DFT results

Experimentally, CdSiO3 (P21/c) has a band gap of 5.1 eV (powder, 10 K, synchrotron UV-VUV luminescence excitation edge). CdSiO$_3$ [#148] was studied in DD-r2SCANH, where its calculated smallest direct gap equals 5.279 eV.
RbHI$_2$ [#140] (same cell size and shape as CsHI$_2$) was studied in hybrid DFT (HSE06), where its calculated smallest direct gap equals 4.498 eV.
Zn$_2$Mg$_3$O$_5$ [#166] (at 2 GPa) was studied in hybrid DFT (HSE06), where its calculated smallest direct gap equals 4.802 eV.
HgCu$_2$BrCl$_2$I [#1] ((001)-plane biaxial strain: -0.8%) was studied in DFT (r2SCAN), where its calculated smallest direct gap equals 0.510 eV.
La$_2$CdBaO$_5$ [#71] (same cell size and shape as BaMgLa$_2$O$_5$) was studied in hybrid DFT (HSE06), where its calculated smallest direct gap equals 3.747 eV.
ZnHgCdSe$_3$ [#25] was studied in hybrid DFT (HSE06), where its calculated smallest direct gap equals 1.023 eV.
Within DFT (r2SCAN), Mg$_3$Cd$_4$Se$_2$Te$_5$ [#160] is found to have a calculated smallest direct gap of 1.109 eV.
When Cd0.25Zn0.75S (alloy, P63mc) is measured, the band gap is 3.2 eV (film, optical absorption). Zn$_3$CdS$_4$ [#160] (at 1.5 GPa) was studied in hybrid DFT (HSE06), where its calculated smallest direct gap equals 2.750 eV.
Within DFT (PBEsol), AgInSSe [I212121] (remark: doubtful: the gap is so narrow that the bands may be crossed or inverted) is found to have a calculated smallest direct gap of 0.071 eV.
CuAuCs$_4$As$_2$ [#12] (at 4 GPa) was studied in hybrid DFT (HSE06), where its calculated smallest direct gap equals 1.522 eV.
Within M08-HX, Cu$_2$SrSiS$_3$Se [#1] ((001)-plane biaxial strain: +1.6%) is found to have a calculated smallest direct gap of 5.128 eV.
Measurements on unstrained CoLaO3 (rhombohedral distorted perovskite, R-3c) find a band gap of 0.6 eV. Within HISS, CoLaO$_3$ [#74] (same cell size and shape as LaAlO$_3$) (remark: doubtful) is found to have a calculated smallest direct gap of 3.685 eV.